DFT results

* rhombohedral LaGaO3 (R-3c): hybrid DFT (HSE06) volume 11.7 Å³/atom [experimental value: volume 11.91 Å³/atom (diffraction)]
* Y₂ScPt₆Pd₃ (No. 12), (010)-plane biaxial strain: +1.5%, cell clamped out of plane: hybrid DFT (HSE06) theoretical band gap 0.00 eV
* HgCu₄ (No. 87), -2% uniaxial strain parallel to [110]: DFT (PBEsol) lowest optical phonon at the zone centre (negative if imaginary) 108.3 cm⁻¹
* sinoite (Si₂N₂O): mBEEF theoretical smallest direct gap 5.916 eV
* ordered InP₀.₇₅Sb₀.₂₅ (No. 25): MS-PBEl volume 28.3 Å³/atom
* Ca₂CdSe₂F₂ (No. 115): PET-MAD-S 1.6 (machine-learned potential) formation energy -2.67 eV/atom
* HfZrO4 (Pmn21): TM formation energy -3.56 eV/atom
* Fe₃In (No. 221): HISS volume 14.6 Å³/atom
* ordered PtSe₀.₅S₀.₅ (No. 69): DFT-LDA (remark: doubtful: it includes the strain energy of another functional's geometry) energy of mixing from PtS and PtSe in the P42/mmc structure 24.20 meV/atom
* V4CN3 (P2/m): MACE-MPA-0 (machine-learned potential) volume 8.7 Å³/atom
* hexagonal La₂O₃: DFT-LDA theoretical smallest direct gap 3.818 eV [experimental value: La2O3 (C-form, Ia-3): optical gap 5.6 eV (film, onset of strong absorption, UV absorption edge)]
* ε1-Cu3Ge (Pmmn), +1.5% biaxial strain in the (001) plane: DFT (PBEsol) lowest optical phonon at the zone centre (negative if imaginary) 101.8 cm⁻¹
* SnGe₂ (No. 164), -0.5% biaxial strain parallel to (0001): HSE12 volume 26.4 Å³/atom
* ordered Mg₀.₅Zn₀.₅O (No. 65), +0.75% biaxial strain parallel to (001): PET-OMAD-S (machine-learned potential) volume 12.5 Å³/atom
* MgZr₃ (No. 194): r²SCAN+SOC volume 22.5 Å³/atom
* RhP (No. 62), same cell size and shape as CoP: WC density of states within about 0.2 eV of the Fermi level 0.299 states/eV per atom
* RuCd₂ (No. 123): MACE-MPA-0 (machine-learned potential) shear modulus (Hill average) 31.19 GPa, Young's modulus (Hill average) 82.13 GPa, elastic constant C11 137.2 GPa, elastic constant C12 8.25 GPa, elastic constant C13 64.81 GPa, elastic constant C33 144.8 GPa
* ScPO₄ (No. 13): DFT (PBEsol) (remark: without LO-TO splitting) highest zone-center phonon 900 cm-1
* V₂MoCo₉ (No. 164): hybrid DFT (HSE06) transverse speed of sound in a polycrystal 4.324 km/s, elastic Debye temperature 651.0 K
* Nb₃Al₅ (No. 47): DFT (PBEsol) elastic Debye temperature 488.1 K
* LaCuO₂ (No. 194): TM electron effective mass 0.83 m_e
* Y₆C₃Se₂S (No. 12): DFT (r2SCAN) mean distance from S to its 6 nearest neighbours 2.869 Å, mean distance from Se to its 6 nearest neighbours 2.902 Å
* MgAgIn (No. 216): DFT (PBEsol) volume 22.4 Å³/atom
* geikielite (MgTiO₃), -2.4% uniaxial strain parallel to [1-100]: DFT (r2SCAN) (remark: without LO-TO splitting) highest zone-center phonon 728 cm-1 [experimental value: unstrained MgTiO3 (R-3): highest zone-centre phonon 714 cm⁻¹ (powder, 293 K, Raman spectroscopy)]
* Ru₃Zn (No. 139): DFT (PBEsol) (remark: doubtful) Drude plasma energy (along c) 3.752 eV
* Ta₂W₃Mo₂ (No. 166): DFT (PBEsol) volume 16.0 Å³/atom
* Hf₃SSe₂Te₃ (No. 156), -4.5% biaxial strain parallel to (0001): MN12-SX theoretical band gap 0.00 eV
* PNO (P32): RPA@r²SCAN formation energy -1.13 eV/atom [experimental value: PNO (alloy, I-42d): formation enthalpy -371.7 kJ/mol (298 K, high-temperature solution calorimetry in sodium molybdate melt)]
* NbIrSn (F-43m): DFT-LDA (remark: doubtful: it includes the strain energy of another functional's geometry) formation energy -0.48 eV/atom
* Mn2AlB2 MAB phase (Cmmm): DFT (PBEsol) density of states within about 0.2 eV of the Fermi level 0.537 states/eV per atom, spin polarisation near the Fermi level 19.95 %, largest spin moment on one atom 0.357 μB [experimental value: ordered moment 0.71 μB (for Mn, 1.6 K, neutron powder diffraction)]
* Ba₄Ga₄Al₃Si (No. 121): DFT (r2SCAN) volume 27.9 Å³/atom
* B4SbAs3 (P-43m): hybrid DFT (HSE06) theoretical band gap 1.63 eV